Task: estimate the mBEEF result for the (010) surface of Hg3Se2Te [Cc] (13.3 Å film).
Answer: valence band maximum below the vacuum level 5.44 eV

Q: What does MS1 give for neutral V_K (9-fold site) in As4K7Nb [Pmn21] (24-atom cell)?
A: The total spin magnetic moment of the cell is 0.999 μ_B and the largest atomic spin magnetic moment is 0.172 μ_B.

Q: What does DFT (PBEsol) give for a slab cut parallel to the (100) plane of BaCoMnP2 (about 8 Å thick, with Ti for the outermost Mn)?
A: The E_vac − EF is 3.80 eV.

Task: estimate the DFT (PBEsol) result for GeLaPdSi [Amm2].
Answer: ΔHf -0.90 eV atom⁻¹

Task: estimate the rigid-ion Morse (force field) result for MgSiO3 [Cm].
Answer: volume per atom 10.1 Å³/atom
In experiments on MgSiO3 (Pbca), the volume is 10.39 Å³/atom (diffraction).

Task: estimate the r2SCAN+rVV10+SOC result for Mo4TaW5(110) surface [P4/mmm] (8.9 Å film).
Answer: density of states within about 0.2 eV of the Fermi energy 0.717 states/eV per atom

Q: What does DFT (r2SCAN) give for Si_Sb in Br3Ca3Sb [Pm-3m] (1 in 4) (remark: doubtful: the moment doesn't fit the electron count, so bands are partly filled on this k-mesh)?
A: The total spin magnetic moment of the cell is 0.778 μ_B and the largest atomic spin magnetic moment is 0.316 μ_B.

Task: estimate the DFT (PBEsol) result for In3Ir(010) surface [Pnma] (8.3 Å film).
Answer: surface energy σ 1.00 J/m^2

Q: What does DFT (PBEsol) give for InKO2 [P63/mmc] (remark: without LO-TO splitting)?
A: The maximum zone-center phonon frequency (no LO-TO splitting) is 495 1/cm.

Q: What does DFT (r2SCAN) give for ilmenite NiO3Ti?
A: The largest atomic spin magnetic moment is 1.643 μ_B.
When it is measured, the ordered moment is 2.3 μB (for Ni, neutron diffraction).

Task: estimate the LAK result for Zr_Ta in BiK3O9Ta2 [P-3m1] (1 in 4) (remark: doubtful).
Answer: total spin magnetic moment of the cell 0.967 μ_B

Q: What does DFT (PBEsol) give for the (11-20) surface of AuSb [R-3m] (6.1 Å film)?
A: The density of states within about 0.2 eV of the Fermi energy is 0.590 states/eV per atom.

Task: estimate the DFT (r2SCAN) result for AlNiS2(110) surface [I-42d] (7.3 Å film).
Answer: net magnetization 0.25 μ_B/atom

Q: What does mBEEF give for CoNi2Sr(11-20) surface [R-3m] (4.0 Å film)?
A: The E_vac − EF is 3.71 eV.

Q: What does HSE12 give for In_Mg in Ga2MgZn3 [Immm] (1 in 6)?
A: The density of states within about 0.4 eV of the Fermi energy is 0.232 states/eV per atom.

Task: estimate the DFT (r2SCAN) result for Bi_Hg in stannite Cu2HgSiTe4 (1 in 5).
Answer: total spin magnetic moment of the cell 1 μ_B and largest atomic spin magnetic moment 0.269 μ_B

Task: estimate the PET-OMat-S (machine-learned potential) result for neutral V_Pd (site 4 of 4) in CuIn2Pd9 [P4/mmm] (24-atom cell, from the pure elements).
Answer: defect formation enthalpy ΔHf 1.07 eV

Q: What does hybrid DFT (HSE06) give for NbW(111) surface [Fd-3m] (14.8 Å film) (remark: doubtful: it includes the strain energy of another functional's geometry)?
A: The surface energy σ is 3.21 J/m^2.

Q: What does hybrid DFT (HSE06) give for Al_Si (site 1 of 3) in C5GeSi5Sn [P3] (1 in 15)?
A: The computed largest energy gap near the Fermi level is 2.243 eV and the computed HOMO-LUMO gap is 0.000 eV.

Q: What does DFT (PBEsol) give for Bi_Ti (site 2 of 3) in CrN3Ti2 [C2/m] (8.33% Bi)?
A: The density of states within about 0.4 eV of the Fermi energy is 0.385 states/eV per atom, the spin polarization near the Fermi level is -23.78 %, the total spin magnetic moment of the cell is 9.103 μ_B and the largest atomic spin magnetic moment is 1.799 μ_B.

Task: estimate the hybrid DFT (HSE06) result for SbSc6Se5(010) surface [C2/m] (17.4 Å film).
Answer: density of states within about 0.2 eV of the Fermi energy 0.389 states/eV per atom

Q: What does DFT (PBEsol) give for the (010) surface of Sr3Ga4 [Immm] (9.4 Å film)?
A: The surface energy σ is 0.79 J/m^2.

Task: estimate the hybrid DFT (HSE06) result for Ni6SbTe2(100) surface [I4mm] (3.8 Å film).
Answer: density of states within about 0.2 eV of the Fermi energy 0.584 states/eV per atom

Q: What does DFT (PBEsol) give for AgCl7Rb2 [C2/m]?
A: The volume per atom is 29.3 Å³/atom.

Task: estimate the r2SCAN+D3(BJ) result for a two-dimensional crystal of AsClSe [C2/m] (3 layers).
Answer: average electron effective mass 0.70 m₀

Q: What does DFT (PBEsol) give for HfVCo2Si2 [Pmn21]?
A: The density of states within about 0.4 eV of the Fermi energy is 0.793 states/eV per atom and the ΔH_mix relative to HfCoSi (Pnma) and VCoSi (Pnma) is 30.98 meV/atom.

Task: estimate the MACE-MPA-0 (machine-learned potential) result for neutral V_Rh in Au3Hf2Rh [P4mm] (24-atom cell, from the pure elements).
Answer: defect formation enthalpy ΔHf 2.01 eV

Task: estimate the AM05 result for Bi_Nb (site 1 of 3) in CN5Nb6 [P-6m2] (1 in 24).
Answer: density of states within about 0.4 eV of the Fermi energy 0.304 states/eV per atom

Task: estimate the r2SCAN+D3(BJ)-ATM result for SnTe5(100) surface [P2/m] (11.0 Å film).
Answer: density of states within about 0.2 eV of the Fermi energy 0.558 states/eV per atom

Task: estimate the DFT (PBEsol) result for the (100) surface of InBi3Te4 [I4/mmm] (16.0 Å film).
Answer: surface energy σ 0.26 J/m^2

Task: estimate the DFT (r2SCAN) result for FrRbMnF6 [F-43m].
Answer: ΔHf -2.99 eV atom⁻¹

Task: estimate the hybrid DFT (HSE06) result for Sn_Al in AlSb3Zr5 [P63/mcm] (1 in 4).
Answer: substitutional energy 0.32 eV